Ta2W2Ge3Si5 (Pm) / PBEsol / near-Fermi-level density of states (DOS, window half-width ≈ 0.4 eV) 0.257 states/eV per atom
Ba4As3 (I-43d, No. 220) / r2SCAN / near-Fermi-level density of states (DOS, window half-width ≈ 0.4 eV) 0.652 states/eV per atom
Ag9InSnBi (Amm2) / PBEsol / near-Fermi-level density of states (DOS, window half-width ≈ 0.4 eV) 0.286 states/eV per atom
Ni4Pd2Co3Fe3 (Cm, No. 8), +1.2% uniaxial strain along [100] / PBEsol / near-Fermi-level density of states (DOS, window half-width ≈ 0.4 eV) 1.123 states/eV per atom / near-EF spin polarization -57.67 % / maximum site-projected spin moment 2.577 μ_B / energy difference ΔE with respect to the unstrained lattice 1.109 meV per atom / uniaxial tensile stress (negative in compression) 2.625 GPa
Sn3Ge7C2 (Cm) / rSCAN (remark: doubtful) / near-Fermi-level density of states (DOS, window half-width ≈ 0.4 eV) 0.122 states/eV per atom
MoTeO6 (Pmn21) / rev-vdW-DF2 (remark: doubtful) / near-Fermi-level density of states (DOS, window half-width ≈ 0.4 eV) 0.170 states/eV per atom
Ni6Pd3PtFe2 (Pmm2, No. 25) / SCAN / near-Fermi-level density of states (DOS, window half-width ≈ 0.4 eV) 0.799 states/eV per atom / near-EF spin polarization -62.52 % / maximum site-projected spin moment 3.323 μ_B
InCuSiO4 (I212121, No. 24), at 3 GPa / rev-vdW-DF2 / near-Fermi-level density of states (DOS, window half-width ≈ 0.4 eV) 0.386 states/eV per atom
Pb3CuZr5 (P63/mcm, No. 193) / r²SCAN+SOC / near-Fermi-level density of states (DOS, window half-width ≈ 0.4 eV) 0.736 states/eV per atom
Pd7Se2 (P21/c, No. 14) / r2SCAN / near-Fermi-level density of states (DOS, window half-width ≈ 0.4 eV) 0.546 states/eV per atom
PtMn3N (R-3m, No. 166) / LDA / near-Fermi-level density of states (DOS, window half-width ≈ 0.4 eV) 1.290 states/eV per atom / maximum site-projected spin moment 1.603 μ_B
Rh6ScC2Se2 (Pm, No. 6) / PBE / near-Fermi-level density of states (DOS, window half-width ≈ 0.4 eV) 0.601 states/eV per atom
Hf3TaTi2N6 (C2/m), -3% biaxial strain in the (001) plane / r2SCAN / near-Fermi-level density of states (DOS, window half-width ≈ 0.4 eV) 0.377 states/eV per atom / energy difference ΔE with respect to the unstrained lattice 39.11 meV per atom / direction-averaged in-plane stress σip (positive for tension) -19.72 GPa
CuAsTe (Pnma, No. 62) / r²SCAN+rVV10 / near-Fermi-level density of states (DOS, window half-width ≈ 0.4 eV) 0.197 states/eV per atom
NbLiSO (Pm, No. 6) / PBEsol / near-Fermi-level density of states (DOS, window half-width ≈ 0.4 eV) 0.382 states/eV per atom
Sn6Cu2Ag3Co (P-3m1, No. 164) / WC / near-Fermi-level density of states (DOS, window half-width ≈ 0.4 eV) 0.456 states/eV per atom
Nb6C5 (C2/m), on the lattice of Mo6C5 / PBE / near-Fermi-level density of states (DOS, window half-width ≈ 0.4 eV) 0.325 states/eV per atom
W2MoVS8 (Pmm2), -1.5% biaxial strain in the (010) plane / r2SCAN / near-Fermi-level density of states (DOS, window half-width ≈ 0.4 eV) 0.227 states/eV per atom
Sr4RuIrO8 (C2/m) / PBEsol / near-Fermi-level density of states (DOS, window half-width ≈ 0.4 eV) 0.433 states/eV per atom / near-EF spin polarization -3.90 %
mercury(II) phosphide (Ia-3, No. 206) / PBEsol / near-Fermi-level density of states (DOS, window half-width ≈ 0.4 eV) 0.152 states/eV per atom
Ni2CuSn (Fm-3m) / PBE / near-Fermi-level density of states (DOS, window half-width ≈ 0.4 eV) 0.578 states/eV per atom
ReW3S8 (Pmm2, No. 25), +2.4% uniaxial strain along [001] / LDA / near-Fermi-level density of states (DOS, window half-width ≈ 0.4 eV) 0.217 states/eV per atom
Mo6SbSe8 (R-3, No. 148), on the lattice of Mo6SbS8 / r2SCAN / near-Fermi-level density of states (DOS, window half-width ≈ 0.4 eV) 0.328 states/eV per atom
Ti3WSe5Te3 (P3m1, No. 156), at 2 GPa / PBE / near-Fermi-level density of states (DOS, window half-width ≈ 0.4 eV) 0.531 states/eV per atom
MoW3Si8 (C2/m, No. 12) / r²SCAN+rVV10 / near-Fermi-level density of states (DOS, window half-width ≈ 0.4 eV) 0.095 states/eV per atom
In4Ag6AuNi (Cm, No. 8), -2% biaxial strain in the (010) plane / LDA / near-Fermi-level density of states (DOS, window half-width ≈ 0.4 eV) 0.358 states/eV per atom
C14 Laves phase TiFe2 (P63/mmc) / LDA / near-Fermi-level density of states (DOS, window half-width ≈ 0.4 eV) 1.484 states/eV per atom / near-EF spin polarization -8.93 % / maximum site-projected spin moment 0.878 μ_B; vs experiment: ordered moment = 1.4 μB (for Fe, the largest, on the 6h site, at 4 K)
Ti2WNbO8 (P2/m, No. 10), -2% biaxial strain in the (010) plane / PBEsol / near-Fermi-level density of states (DOS, window half-width ≈ 0.4 eV) 0.530 states/eV per atom / energy difference ΔE with respect to the unstrained lattice 12.02 meV per atom / direction-averaged in-plane stress σip (positive for tension) -8.115 GPa
TaSi2C3 (P3m1, No. 156) / SCAN (remark: doubtful) / near-Fermi-level density of states (DOS, window half-width ≈ 0.4 eV) 0.175 states/eV per atom
Fe4CaSb12 (Im-3, No. 204) / PBE (remark: doubtful) / near-Fermi-level density of states (DOS, window half-width ≈ 0.4 eV) 0.530 states/eV per atom / near-EF spin polarization -60.88 %
PdPt2Fe9 (P4/mmm, No. 123) / LDA / near-Fermi-level density of states (DOS, window half-width ≈ 0.4 eV) 1.288 states/eV per atom / near-EF spin polarization -16.46 % / maximum site-projected spin moment 2.541 μ_B
FeZnTe2 (P-4m2), +3.6% biaxial strain in the (001) plane, other dimensions held / rev-vdW-DF2 (remark: doubtful) / near-Fermi-level density of states (DOS, window half-width ≈ 0.4 eV) 0.798 states/eV per atom